- Co3Ga3MoTi (P-4m2): PBEsol+DMFT largest lasting moment of a d shell in the paramagnet 0.174 μB, largest instantaneous moment of a d shell 1.738 μB, mass enhancement of the quasiparticles 1.313
- ZrS (P4/nmm), +3% biaxial strain in the (110) plane: PET-MAD-S 1.6 (machine-learned potential) energy relative to the unstrained cell 17.72 meV/atom, mean in-plane stress, positive in tension 4.536 GPa
- L21 AlRu2Ti: PBEsol+DMFT largest lasting moment of a d shell in the paramagnet 0.092 μB, largest instantaneous moment of a d shell 1.515 μB, mass enhancement of the quasiparticles 1.129
- As3Ga4N (Cm), at 2.5 GPa: DFT-PBEsol density of states within about 0.2 eV of the Fermi level 0.059 states/eV per atom
- Hg4PbSe5 (I-4m2): SCAN (remark: doubtful: the gap is so narrow that the bands may be crossed or inverted) theoretical band gap 0.03 eV
- CMoNTa (P3m1): DFT-PBEsol formation energy -0.57 eV per atom
- C3N4Ti5Zr2 (R3m): PET-OMat-S (machine-learned potential) (remark: without LO-TO splitting) highest zone-center phonon frequency 682 cm⁻¹
- AgFe2Ni4Pt (P4/mmm): DFT-PBEsol bulk modulus 208 GPa
- C14H12O8S4 (P-1), +2.4% [100] uniaxial strain: r2SCAN+D3(BJ) lattice constant a 7.023 Å, lattice constant b 7.690 Å, lattice constant c 8.351 Å, density 1.715 g/cm³, mean distance to the nearest neighbour 1.249 Å, shortest distance from H to its first shell of neighbours 1.086 Å [experiment: C14H12O8S4 (P-1): a = 6.867, b = 7.878, c = 8.434 Å (single crystal, 100 K, single-crystal X-ray diffraction, on the paper's own axes)]
- Cd3Se3Te2Zn2 (Cm), -0.75% [100] uniaxial strain: DFT (r2SCAN) lattice constant a 22.39 Å, lattice constant b 4.318 Å, lattice constant c 6.122 Å, density 5.585 g/cm³, mean distance to the nearest neighbour 2.570 Å, shortest distance from Se to its first shell of neighbours 2.455 Å
- Ba2LaO6Ru (R-3), -1.6% [1-100] uniaxial strain: DFT-PBEsol (remark: doubtful: the gap is so narrow that the bands may be crossed or inverted) theoretical band gap 0.13 eV
- C22H12N2O2S (P-1), at 1.5 GPa: rVV10 lattice constant a 6.824 Å, lattice constant b 10.29 Å, lattice constant c 10.43 Å, density 1.714 g/cm³, mean distance to the nearest neighbour 1.206 Å, shortest distance from H to its first shell of neighbours 1.081 Å [experiment: C22H12N2O2S (P-1): a = 7.175, b = 10.612, c = 10.682 Å (173.1 K, X-ray diffraction, on the paper's own axes)]
- HgK2SiTe4 (I-42m), +0.75% [001] uniaxial strain: hybrid DFT (HSE06) volume 34.3 Å³ per atom
- Ag2NbTa3W2 (Pmm2): DFT (r2SCAN) lattice constant a 3.288 Å, lattice constant b 6.579 Å, lattice constant c 6.403 Å, density 14.62 g/cm³, mean distance to the nearest neighbour 2.788 Å, shortest distance from W to its first shell of neighbours 2.755 Å
- AgAl4Cu2Ir (P3m1), +1.6% [0001] uniaxial strain: hybrid DFT (HSE06) density of states within about 0.2 eV of the Fermi level 0.186 states/eV per atom
- LiCd2GaTe4 (I-42m): PBE0 theoretical smallest direct gap 2.666 eV
- Na6NbPS8 (P-4m2): SevenNet-l3i5 (machine-learned potential) (remark: without LO-TO splitting) highest zone-center phonon frequency 502 cm⁻¹
- Fe2RuTa (P4/mmm): revTPSS formation energy -0.06 eV per atom
- PF3 (P63), at 2 GPa: MVS (remark: doubtful) hole mass (harmonic mean over directions) 8.922 m_e
- Mg2O5Sc2 (P63/mmc): SevenNet-l3i5 (machine-learned potential) bulk modulus 140 GPa
- fluorite-type platinum dialuminide, +1% [111] uniaxial strain: WC theoretical band gap 0.00 eV [experiment: unstrained PtAl2 (Fm-3m): band gap 0 eV (a metal, no gap)]
- LaZrPd6 (P4/mmm): AM05 density of states within about 0.2 eV of the Fermi level 0.184 states/eV per atom
- MnNiZn2 (I4/mmm), at 3 GPa: DFT (r2SCAN) density of states within about 0.2 eV of the Fermi level 0.384 states/eV per atom, mean Fermi velocity 5.810 10⁵ m/s, spin polarisation near the Fermi level -13.76 %, shear modulus (Hill average) 53.04 GPa, Young's modulus (Hill average) 141.1 GPa, elastic constant C11 185.8 GPa
- HfSSe (P63mc), -0.75% [1-100] uniaxial strain: DFT (LDA) theoretical band gap 0.34 eV
- Au5FePtRu (Pmm2): DFT-PBEsol theoretical band gap 0.00 eV
- NO2SrTa (Ima2), (001) biaxial strain, ε = -4.5%: GW (G₀W₀@PBEsol) theoretical band gap 1.80 eV [experiment: unstrained NO2SrTa (tetragonal perovskite, I4/mcm): band gap 2.1 eV (powder, diffuse reflectance)]
- MoSe8TiW2 (Pmm2): r2SCAN+rVV10 formation energy -0.75 eV per atom
- LiAgAl2Se4 (I-42m): HSE03 (remark: doubtful) hole mass (harmonic mean over directions) 0.995 m_e
- uranium nitride chloride (P4/nmm), +3% [001] uniaxial strain: optB86b-vdW+U+SOC largest spin moment on one atom 1.457 μB, largest orbital moment on one atom, in size 1.607 μB
- Mn5Ni (P-62m): DFT-PBEsol density of states within about 0.2 eV of the Fermi level 1.280 states/eV per atom
- As3B5PSb (R3m), (10-10) biaxial strain, ε = +1%: DFT-PBEsol (remark: doubtful: the gap is so narrow that the bands may be inverted) mean electron effective mass 0.32 electron masses
- AgHfZn2 (Fm-3m), lattice fixed to that of LaAgZn2: PBEsol+SOC bulk modulus 33 GPa